DFT results

crystal & space group & method & remark & result & lab value \\
\hline
PrRu4P12 & Im-3 & rVV10 & - & heat of formation -0.60 eV per atom & - \\
CaV$_2$O$_6$ & C2/m & LAK & - & heat of formation -2.86 eV per atom & formation enthalpy -2329 kJ/mol, or -2.682 eV/atom (298 K, Kubaschewski's thermochemical tables) \\
rock-salt NbC & Fm-3m & BLYP & - & heat of formation -0.47 eV per atom & formation enthalpy -141 kJ/mol \\
jeppeite (K$_2$Ti$_6$O$_{13}$) & - & LAK & - & mean atomic volume 12.9 Å³/atom & volume 12.73 Å³/atom (diffraction) \\
Na3AlF6 & P21/c & r²SCAN+rVV10 & - & crystal cohesive energy 4.68 eV per atom & - \\
V & Im-3m & MS2 & - & magnetization M 0.00 μ_B/atom & - \\
trirutile ZnTa$_2$O$_6$ & - & DFT-r2SCAN & - & static dielectric constant κ 35.8 & ZnTa2O6 (Pbcn): static permittivity 38 (ceramic, 298 K) \\
ScAlO$_3$ perovskite & Pnma & r²SCAN+D4 & - & single-crystal elastic constant C33 419 GPa; single-crystal elastic constant C44 130 GPa; single-crystal elastic constant C66 171 GPa & - \\
cubic ZrC & - & HSE06+D3 & - & heat of formation -1.05 eV per atom & formation enthalpy -44.1 kcal/mol (298 K) \\
Mn2SiO4 & Pnma & HSE06+D3 & D3 may have made this false & mean atomic volume 11.4 Å³/atom & volume 11.62 Å³/atom (diffraction) \\
PdH & Fm-3m & revTPSS & - & mean atomic volume 8.5 Å³/atom & volume 8.12 Å³/atom (diffraction) \\
Pb$_5$Ge$_3$O$_{11}$ & P3 & r²SCAN+rVV10 & - & crystal cohesive energy 4.71 eV per atom & - \\